Simulation summary

crystal	space group	theory	volume [Å³ per atom]	measured
La3Si2	P4/mbm	vdW-DF2	30.2	-
LiFePO$_4$	Pnma, orthorhombic	AM05	10.3	volume = 10.39 Å³/atom (293 K, diffraction)